KSe2Y (P-3m1)
functional: PET-OMAD-S (machine-learned potential)
formation energy: -1.74 eV per atom

Ga2Se3 (I41md), +2.4% biaxial strain in the (001) plane
functional: PBEsol
volume: 28.6 Å³ per atom
lab value: unstrained Ga2Se3 (Cc): volume = 24.56 Å³/atom (diffraction)

RuTa (Cmmm)
functional: MACE-MPA-0 (machine-learned potential)
volume: 16.1 Å³ per atom
lab value: RuTa (P4/mmm): volume = 15.37 Å³/atom (diffraction)

Ag2Al3Ti (Pm)
functional: r2SCAN
volume: 16.3 Å³ per atom

Ta3Pd (Pm-3n)
functional: optB88-vdW
calculated band gap: 0.00 eV

Al3CoNiTi (I4/mmm)
functional: LDA
remark: doubtful: it includes the strain energy of another functional's geometry
energy of mixing from TiNi2Al3 and TiCo2Al3 in the P4/mmm structure: 23.62 meV/atom

HgO2Rb2 (I4/mmm), biaxially strained by -1% in the (110) plane
functional: PET-OMat-S+D3(BJ) (machine-learned potential)
mean lattice thermal conductivity at 300 K: 1.812 W/(m K)
lattice thermal conductivity across the c axis at 300 K: 1.389 W/(m K)
lattice thermal conductivity along the c axis at 300 K: 2.658 W/(m K)
mean lattice thermal conductivity at 300 K with a single isotope of each element: 1.817 W/(m K)

BaCdO8S2 (R-3)
functional: r2SCAN
lowest optical phonon at the zone centre (negative if imaginary): 82.63 cm⁻¹
mean electronic relative permittivity: 2.798
long-wavelength refractive index (mean over directions): 1.673
birefringence (extraordinary less ordinary index): -0.018

TiV2CN2 (P3m1), on the lattice of TiW2CN2
functional: BEEF-vdW
spin polarisation near the Fermi level: -18.27 %
largest spin moment on one atom: 0.600 μB

In5N3As2 (R-3m)
functional: HSE06
density of states within about 0.2 eV of the Fermi level: 0.229 states/eV per atom

Al2BGa2P5 (R3m), biaxially strained by +0.5% in the (10-10) plane
functional: GFN1-xTB (tight binding)
energy relative to the unstrained cell: 0.456 meV/atom
mean in-plane stress, positive in tension: 0.734 GPa

O8Pb6Si (F-43m)
functional: r2SCAN
hole mass (harmonic mean over directions): 2.168 m_e

AgAlLaSr (F-43m)
functional: LAK
volume: 30.4 Å³ per atom

As3Ni4Zn (P-6m2)
functional: LDA
density of states within about 0.2 eV of the Fermi level: 0.622 states/eV per atom

CoMo3Rh2 (P-6m2), under 2 GPa
functional: PET-OMat-S (machine-learned potential)
lowest optical phonon at the zone centre (negative if imaginary): 69.99 cm⁻¹

ordered CsMgP0.5As0.5 (P4mm)
functional: LDA
remark: doubtful: it includes the strain energy of another functional's geometry
formation energy: -0.79 eV per atom

ordered CdIn0.5Ga1.5O4 (R-3m)
functional: PBEsol
calculated band gap: 1.36 eV

GdOSi (C2/m), ε_[11-20] = +1%, uniaxial
functional: r2SCAN
volume: 17.9 Å³ per atom

AuGeLu (P63mc), ε_[1-100] = +2%, uniaxial
functional: HSE06
calculated band gap: 0.00 eV

CoRu5TaW (Immm)
functional: PBEsol
bulk modulus: 316 GPa

RuCuAl6 (Fm-3m)
functional: PBEsol
remark: without LO-TO splitting
highest zone-center phonon frequency: 392 cm⁻¹

ordered InSe0.5S0.5 (R3m)
functional: PBEsol
density: 5.927 g/cm³
mean distance to the nearest neighbour: 2.788 Å
lattice constant a: 3.902 Å
lattice constant c: 21.72 Å
mean distance from the In site to its 6 nearest neighbours: 2.899 Å

Pd3Ti5 (P4/mmm)
functional: PET-OMat-S (machine-learned potential)
bulk modulus: 137 GPa

AsGa4N2P (P-42m)
functional: r2SCAN
density: 5.377 g/cm³
mean distance to the nearest neighbour: 2.121 Å
lattice constant a: 5.044 Å
lattice constant c: 5.011 Å
mean distance from the Ga site to its 4 nearest neighbours: 2.188 Å